Simulation summary

Task: estimate the GGA-PBEsol result for Sr₂FeTeO₆ [I4/m].
Answer: density 5.963 g/cm³, mean distance to the nearest neighbour 2.128 Å, lattice constant a 5.596 Å, lattice constant c 8.086 Å and mean distance from the Fe site to its 6 nearest neighbours 2.016 Å

Task: estimate the DFT-LDA result for NaBiO₂ [P6₃/mmc].
Answer: volume 18.5 Å³/atom
Experiment gives NaBiO2 (C2/c) a volume of 15.60 Å³/atom (diffraction).

Q: What does r²SCAN+rVV10 give for InGaSSe [R3m] (+3% uniaxial strain along [11-20], other dimensions held)?
A: The hole mass (harmonic mean over directions) is 0.299 m_e.

Task: estimate the MACE-MPA-0 (machine-learned potential) result for KLaHfRuO₆ [F4̄3m] (remark: without LO-TO splitting).
Answer: highest zone-center phonon frequency 777 cm-1

Task: estimate the SevenNet-l3i5 (machine-learned potential) result for InGaAl2S5O [P1].
Answer: volume 19.6 Å³/atom

Q: What does GGA-PBEsol give for Cd₂AsCl [R3m] (+1.2% biaxial strain in the (0001) plane)?
A: The lattice constant a is 4.469 Å, the lattice constant c is 20.23 Å, the density is 4.774 g/cm³, the mean distance to the nearest neighbour is 2.611 Å, the shortest distance from Cl to its first shell of neighbours is 2.788 Å and the longest distance from Cl to its first shell of neighbours is 2.962 Å.

Task: estimate the HSE06@PBE result for BiSbSTe₂ [R3m].
Answer: computed smallest direct gap 0.819 eV

Q: What does SevenNet-0 (machine-learned potential) give for BaAl₂ZrSe₆ [I4̄2m]?
A: The volume is 23.9 Å³/atom.

Task: estimate the GGA-PBE result for a sheet of AsSbSeTe2 (+6% biaxial strain in its plane).
Answer: ionization energy 5.30 eV

Task: estimate the r²SCAN+rVV10 result for Sn3PtSe8 [P-3m1] (-1.6% biaxial strain in the (0001) plane).
Answer: strain normal to the (0001) plane 1.864 %

Task: estimate the r²SCAN result for spinel MnCr₂O₄.
Answer: net magnetic moment 0.14 μB/atom
Experimentally, MnCr2O4 (Fd-3m) has a saturation moment per atom of 0.166 μB (spinel).

Task: estimate the r²SCAN+D4 result for GaLuO3 [R-3].
Answer: elastic constant C33 284.4 GPa, elastic constant C44 76.71 GPa, Poisson's ratio (Hill average) 0.336, longitudinal speed of sound in a polycrystal 5.851 km/s, transverse speed of sound in a polycrystal 2.908 km/s and elastic Debye temperature 431.3 K

Q: What does HSE give for CaV₂O₆ [C2/m]?
A: The computed band gap is 4.48 eV.

Q: What does GGA-PBEsol give for B2 FeAl?
A: The density of states within about 0.2 eV of the Fermi level is 1.104 states/eV per atom, the mean Fermi velocity is 3.104 10⁵ m/s, the spin polarisation near the Fermi level is -74.63 % and the largest spin moment on one atom is 0.754 μB.
As measured, it has an ordered moment of 0 μB (for Fe).

Q: What does Stillinger-Weber (force field) give for wurtzite ZnS [P63mc] (remark: without LO-TO splitting)?
A: The highest zone-center phonon frequency is 473 cm-1.
Experimentally, ZnS (F-43m) has a highest zone-centre phonon of 278 cm⁻¹ (at 16 K, by Raman scattering).

Task: estimate the PET-OMat-S (machine-learned potential) result for NaLiO₈Cl₂ [Amm2] (+1.2% biaxial strain in the (100) plane).
Answer: energy relative to the unstrained cell 0.465 meV/atom and mean in-plane stress, positive in tension 0.403 GPa

Task: estimate the PBE+U result for NaNiO₂ [P1̄] (on the lattice of NaMnO2).
Answer: largest spin moment on one atom 1.118 μB
Experimentally, unstrained NaNiO2 (monoclinic Jahn-Teller distorted layered structure, C2/m) has an ordered moment of 1 μB (powder, for Ni, neutron diffraction).

Q: What does r²SCAN give for Pb2MgSe2Te [P-3m1]?
A: The computed band gap is 0.74 eV.

Q: What does GGA-PBEsol give for MnFeNi [P3m1]?
A: The formation energy is 0.01 eV/atom.

Task: estimate the GGA-PBE result for Zr3WN4 [P-6m2].
Answer: density of states within about 0.2 eV of the Fermi level 0.416 states/eV per atom

Q: What does GGA-PBEsol give for In₂B₃N₅ [C2]?
A: The computed band gap is 2.07 eV.

Q: What does DFT-LDA give for TaNbO₅ [Cm]?
A: The computed smallest direct gap is 2.847 eV.

Task: estimate the GGA-PBEsol result for a sheet of SnPtS4 (+2.4% biaxial strain in its plane).
Answer: energy relative to the unstrained cell 12.98 meV/atom and mean in-plane stress, positive in tension 2.279 N/m

Task: estimate the PET-MAD-S 1.6 (machine-learned potential) result for GeSi5N8 [I-4].
Answer: formation energy -1.03 eV/atom